Simulation summary

According to HISS+SOC, the (100) face of CaPtAuAl₂ in P4/nmm (6.4 Å film) (remark: doubtful: it includes the strain energy of another functional's geometry) has a γ_surf of 1.1 J m-2. According to DFT-r2SCAN, Ni replacing Co in Fe₂CoPt₃ in P4/mmm (12.5% Ni) has a lattice parameter a of 2.718 Å, a c of 22.28 Å, an average bond length at the dopant site (12 nearest neighbors) of 2.670 Å and a ΔV/V (per-atom volumes) of 0.031 %. At the DFT-PBEsol level, a neutral As-site vacancy in InAl₃P₃As in Cm (48-atom cell) shows a total magnetization of the cell of 1 μB and a maximum spin magnetic moment on a single atom of 0.075 μB. According to DFT-PBEsol, the (001) face of MgSnSi₂O₆ in C2/c (5.1 Å film) has an electron affinity of 2.4 eV. According to DFT-HSE06, SrLiCuO₂ in P4̄m2 has a formation energy per atom of -1.8 eV per atom. At the DFT-HSE06 level, RbInSeS in P2/m shows a me* of 0.19 m0. At the DFT-PBEsol level, Mg4SeO3 in Pm-3m shows an aggregate compressional wave velocity VP of 7.605 km/s, a speed of sound (shear waves, polycrystal) of 4.601 km/s and an elastic-constant Debye temperature TD of 651.6 K. At the DFT-PBEsol level, MgZn₃SeSTe₂ in C2 shows a MgZn₃Se₂Te₂–MgZn₃S₂Te₂ mixing energy (Pmm2 endmembers as reference) of 0.495 meV per atom. At the DFT-PBEsol level, CoSb2-type IrN₂ shows a lattice parameter a of 4.821 Å, a length of lattice vector b of 4.874 Å and a c of 4.860 Å. According to HSEsol, the (010) face of ScBiSe₃ in P2₁/m (5.9 Å film) has an E_vac − E_VBM of 5.5 eV. According to HISS, the (101̄0) face of RhCo in P3̄m1 (11.3 Å film) (remark: doubtful) has a work function φ of 4.4 eV. According to DFT-PBEsol, the (010) face of La₄RuAu in C2/c (12.7 Å film) has a γ_surf of 0.7 J m-2. At the PET-MAD-S 1.6 (machine-learned potential) level, the (001) surface of SrGeSe3 in C2/m (4.7 Å film) shows a γ_surf of 0.2 J m-2. At the rVV10 level, HfPt₃S₈ in C2/m shows a compression modulus of 43 GPa. At the DFT-r2SCAN level, Pb₂SnSeTe₂ in P3m1 shows a formation energy per atom of -0.5 eV per atom. At the DFT-PBEsol level, the (110) face of Ta₄WC₅ in I4/mmm (8.8 Å film) shows a computed band gap of 0.0 eV. At the BEEF-vdW level, Co replacing Mn in MnAu₅Al in P4/mmm (1 in 4) (remark: doubtful: it includes the strain energy of another functional's geometry) shows a substitution energy of 1.2 eV. According to N12-SX, the (101̄0) face of alpha-UO₃ in P3̄m1 (9.8 Å film) (remark: doubtful: the step to a band edge, which was taken from another method's bands, may not hold here) has an electron affinity of 4.8 eV. At the rev-vdW-DF2 level, a neutral S-site vacancy in Yb₂CdS₄ in I4₁/amd (28-atom cell, from the pure elements) (remark: doubtful: it includes the strain energy of another functional's geometry) shows a formation enthalpy of 5.3 eV. According to BEEF-vdW, the (101) surface of RhSn2 in I4/mcm (10.6 Å film) has a work function φ of 4.5 eV. According to DFT-r2SCAN, a neutral S-on-Se antisite in Y₈NSe₃S₃ in R3̄m (30-atom cell, from the pure elements) has a formation enthalpy of -0.5 eV. At the optB88-vdW level, the (100) face of Fe₂NiAs in I4̄ (9.1 Å film) shows an electronic density of states near the Fermi level (within about 0.2 eV) of 0.901 states/eV per atom, a DOS spin polarization near EF of -44.40 % and a maximum spin magnetic moment on a single atom of 2.776 μB. At the DFT-r2SCAN level, the (0001) face of BiAs₃ in R3̄m (7.3 Å film) shows a γ_surf of 0.1 J m-2. At the DFT-HSE06 level, the (100) face of Cu₂GeS₃ in Imm2 (3.7 Å film) shows an electron affinity of 3.7 eV. According to DFT-r2SCAN, Ti substituting for Al in ZnAl2Se4 in I41/amd (1 in 8) has a computed widest gap in the density of states around EF of 0.620 eV and a computed energy gap between occupied and unoccupied states of 0.620 eV. As measured, undoped ZnAl2Se4 (I-4) has a band gap of 3.52 eV (13 K, optical energy gap). According to DFT-r2SCAN, the (010) face of Mn₂SbVO₆ in P2₁/c (5.4 Å film) (remark: not the ground state) has a γ_surf of 0.5 J m-2. According to DFT-r2SCAN, the (11-20) surface of Mn2Co2SiGe in P-6m2 (4.0 Å film) has an electronic density of states near the Fermi level (within about 0.2 eV) of 0.747 states/eV per atom, a DOS spin polarization near EF of -28.16 % and a maximum spin magnetic moment on a single atom of 3.361 μB. At the DFT-PBEsol level, the (010) surface of Au2GaTe3 in Cc (13.1 Å film) shows a work function φ of 4.9 eV. At the HSE06+D3(BJ) level, Ga₄Se₃S in Pmc2₁ shows a computed widest gap in the density of states around EF of 1.806 eV and a computed energy gap between occupied and unoccupied states of 1.806 eV. At the DFT-PBEsol level, InGa₄AsSb₄ in Cm shows a volume of 28 Å³ per atom. According to r2SCAN-L, La₂Pd₄InSi₃ in P4̄m2 has an electronic density of states near the Fermi level (within about 0.4 eV) of 0.567 states/eV per atom. At the DFT-HSE06 level, Cr replacing Ge in orthorhombic CuGeO₃ (1 in 6) (remark: not the ground state) shows a computed widest gap in the density of states around EF of 2.892 eV, a computed energy gap between occupied and unoccupied states of 2.892 eV, a total magnetization of the cell of 7.999 μB and a maximum spin magnetic moment on a single atom of 1.931 μB. In the lab, undoped CuGeO3 (Pmma) shows an optical gap of 3.5 eV (roughly, at an unstated temperature, from the absorption edge).